Calculated properties

At the DFT (r2SCAN) level, MoAg (Cmmm, #65) (remark: doubtful: it includes the strain energy of another functional's geometry) shows a ΔH_f of 0.54 eV per atom.
According to r2SCAN+rVV10, Al3B4N7 (Cm, #8) (at 4 GPa) has a cell parameter a of 7.296 Å, a lattice parameter b of 5.988 Å, a unit-cell parameter c of 7.239 Å, a volumetric mass density of 2.677 g/cm³, a ⟨d_NN⟩ of 1.513 Å and a shortest N–neighbor distance in the first coordination shell of 1.408 Å.
According to CHGNet 0.3.0 (machine-learned potential), Al3Ta3N8 (P-6, #174) (at 15 GPa) has a V/N of 11.7 Å3/atom.
At the DFT (PBE) level, NbAlN2 (P-3m1) shows a softest optical mode frequency at q = 0 (negative if unstable) of 206.7 cm⁻¹.
According to DFT-LDA, chalcopyrite MgSiP2 ((001) in-plane biaxial strain of -1.5%) has a m_e* of 0.34 m0.
According to DFT (PBE), LiTe2O6 (Fd-3m, #227) has a volumetric mass density of 4.160 g/cm³, a ⟨d_NN⟩ of 2.127 Å, a cell parameter a of 10.46 Å and an average distance from the Li site to its 6 nearest neighbors of 3.166 Å.
According to r2SCAN+D3(BJ), AlB3N4 (Imm2, #44) (at 2 GPa) has a m_e* of 0.60 m0.
According to DFT (r2SCAN), ordered In0.4Ga0.2Al0.4Sb (Cm, #8) ((001) in-plane biaxial strain of -1.5%) has a maximum first-shell bond length around aluminum of 2.684 Å and a strain component in the direction normal to (001) of 1.207 %.
At the DFT (PBEsol) level, LiCu2 (P-3m1, #164) shows a bulk modulus B_0 of 92 GPa.
According to DFT (PBE), YPd3Ge (P4mm) (+1% biaxial strain in the (001) plane) has a V/N of 18.8 Å3/atom.
At the PBE+U level, CdFeNi4O8 (F-43m) shows a V/N of 11.0 Å3/atom.
According to hybrid DFT (HSE06), ordered Y3Al0.5Ga0.5C (Fm-3m, #225) has a calculated energy band gap of 0.00 eV.
At the PBE+D3(BJ) level, SnMoS4 (P-6m2, #187) ((0001) in-plane biaxial strain of +1%) shows a cell parameter a of 3.401 Å, a unit-cell parameter c of 11.84 Å, a volumetric mass density of 4.801 g/cm³, a ⟨d_NN⟩ of 2.511 Å, a shortest Mo–neighbor distance in the first coordination shell of 2.465 Å and a maximum first-shell bond length around molybdenum of 2.465 Å.
According to DFT-LDA, NbW2MoS8 (P3m1, #156) (-3% biaxial strain in (0001), no Poisson relaxation) has a D(E) averaged from about 0.4 eV below to about 0.4 eV above E_F of 0.193 states/eV per atom.
According to DFT (r2SCAN), Co3Pt3Al2 (Fmmm, #69) (remark: doubtful: it includes the strain energy of another functional's geometry) has a ΔH_f of -0.49 eV per atom.
At the PET-OMAD-S+D3(BJ) (machine-learned potential) level, BiF3 (Pnma) (+1% biaxial strain in the (001) plane) shows a V/N of 13.2 Å3/atom. In the lab, unstrained BiF3 (Fm-3m) shows a volume of 12.10 Å³/atom (295 K, diffraction).
At the HSE06@PBE level, PbCd2S3 (Cc, #9) ([010] axis strained uniaxially by -3.6%) shows a calculated energy band gap of 2.45 eV.
According to DFT (r2SCAN), ordered Sc0.4In0.4Al0.2N (C2/m, #12) has a calculated energy band gap of 1.96 eV.
At the RPBE level, α-GeTe (R3m) (at 6 GPa) (remark: without LO-TO splitting) shows a top zone-centre optical mode of 119 cm⁻¹. In the lab, GeTe (rhombohedral, R3m) at ambient pressure shows a highest zone-centre phonon of 122 cm⁻¹ (A1 mode, Raman).
According to DFT-LDA, an ultrathin sheet of SnTe has an electron affinity χ of 3.61 eV.
At the MS2 level, TiVCu3Cd3 (P4mm) shows a D(E) averaged from about 0.2 eV below to about 0.2 eV above E_F of 0.570 states/eV per atom, a spin polarization near E_F of -31.00 % and a maximum local spin moment of 2.000 Bohr magnetons.
According to DFT (r2SCAN), CuPt-ordered Ga0.5Al0.5As has a V/N of 22.8 Å3/atom.
According to DFT (r2SCAN), Ga2AlN3 (P63mc, #186) (+3.38% [0001]/[11-20] shear strain) has a m_e* of 0.22 m0.
At the DFT (PBEsol) level, ordered In1.5Al1.5NAs2 (P3m1, #156) (at 0.5 GPa) shows a D(E) averaged from about 0.4 eV below to about 0.4 eV above E_F of 0.117 states/eV per atom.
According to vdW-DF2, NaNbO3 (R3c) (+1.5% uniaxial strain along [0001]) has a V/N of 12.9 Å3/atom. As measured, unstrained NaNbO3 (R3c) has a volume of 11.93 Å³/atom (84 K, diffraction).
At the PET-OMat-S+D3(BJ) (machine-learned potential) level, SnGeSiN4 (Pm, #6) shows a V/N of 12.8 Å3/atom.
At the DFT (PBEsol) level, La2RuAlO6 (I4/m, #87) ((001) in-plane biaxial strain of -1%) shows a net magnetization of 0.10 μ_B/atom.
At the DFT (PBE) level, ordered ScTa0.5Nb0.5Ru2Si2 (Pm, #6) (+3.38% [001]/[100] shear strain) shows a D(E) averaged from about 0.4 eV below to about 0.4 eV above E_F of 0.571 states/eV per atom, an energy relative to the unstrained structure of 4.552 meV/atom and a shear stress component of 2.774 GPa.
At the PET-OMAD-S (machine-learned potential) level, TiWO5 (Pmn21) (-1.2% biaxial strain in the (001) plane) shows a V/N of 12.9 Å3/atom.
At the PET-OMAD-S (machine-learned potential) level, an ultrathin sheet of BiSb5Se9 (uniaxial strain of +1.6% in the sheet plane, transverse to the shortest primitive vector) shows an energy relative to the unstrained structure of 1.005 meV/atom and a uniaxial stress (tension positive) of 0.700 N/m.
At the PET-OMAD-S (machine-learned potential) level, PbSnSSe (R3m, #160) shows a C44 of 44.68 GPa, a Poisson's ratio (Hill) of 0.297, an aggregate compressional wave velocity V_P of 3.499 km s⁻¹, a S-wave velocity of the polycrystalline material of 1.880 km s⁻¹ and a Debye temperature from elastic wave velocities of 211.0 K.
According to DFT (PBE), CsCrF3 (C2/m, #12) (remark: doubtful) has a m_h* (harmonic average over directions) of 9.275 m0.